Ba2O9SrTi3 [Cmm2] / DD-RSH-CAM / calculated widest gap near the Fermi level: 4.176 eV / calculated gap between filled and empty levels: 4.176 eV
K2MgSnTe4 [I-42m] / HSE06 hybrid DFT / calculated widest gap near the Fermi level: 1.767 eV / calculated gap between filled and empty levels: 1.767 eV
ordered Sn0.5Ge0.5O2 [Pmmm], Bi_Ge defect (site 1 of 2), 1 out of 8 / HLE16 (remark: doubtful) / calculated widest gap near the Fermi level: 0.814 eV
rubidium metaarsenite [Pbcm], V_As× defect, 32-atom supercell / HSE06 hybrid DFT / calculated widest gap near the Fermi level: 3.120 eV / calculated gap between filled and empty levels: 3.120 eV / net spin moment of the cell: 1 μB / largest spin moment on one atom: 0.399 μB
actinium oxychloride [P4/nmm], V_O× defect, 24-atom supercell / DD-RSH-CAM / calculated widest gap near the Fermi level: 4.572 eV / calculated gap between filled and empty levels: 2.343 eV
Sn2SSe [R3m], neutral S vacancy, 28-atom cell / HSE06 hybrid DFT / calculated widest gap near the Fermi level: 0.283 eV / calculated gap between filled and empty levels: 0.251 eV
beta-magnesium molybdate, Na_Mg defect (site 1 of 2), 1 out of 8 / HSE06 hybrid DFT / calculated widest gap near the Fermi level: 3.095 eV / calculated gap between filled and empty levels: 1.833 eV / net spin moment of the cell: 1 μB / largest spin moment on one atom: 0.415 μB; vs experiment: MgMoO4 (C2/m): optical gap 4.97 eV (the energy at which the edge's Urbach tails converge, from 100 to 500 K, by optical absorption, on a single crystal)
N6Zn [C2], C_N defect (site 6 of 8), 8.33% C substitution / HSE06 hybrid DFT / calculated widest gap near the Fermi level: 2.670 eV / calculated gap between filled and empty levels: 2.486 eV / net spin moment of the cell: 1 μB / largest spin moment on one atom: 0.352 μB
ZnO [I4cm], Ni substituting for Zn, 1 in 16 / GW (G0W0@r2SCAN) / calculated widest gap near the Fermi level: 1.623 eV / calculated gap between filled and empty levels: 1.623 eV; vs experiment: undoped ZnO (hexagonal, P63mc): band gap 3.3 eV
SrGa4O7 [C2/c], Sc substituting for Ga (site 2 of 2), 1 in 8 / DFT-LDA / calculated widest gap near the Fermi level: 2.614 eV / calculated gap between filled and empty levels: 2.614 eV
NbO5V [C2/m], Mo_Nb defect, 1 out of 6 / DD-r2SCANH (remark: doubtful) / calculated widest gap near the Fermi level: 2.444 eV
STeW, Bi_Te defect in a sheet, 1 out of 12 / HSE06 hybrid DFT / calculated widest gap near the Fermi level: 0.807 eV / calculated gap between filled and empty levels: 0.650 eV / net spin moment of the cell: 1 μB / largest spin moment on one atom: 0.250 μB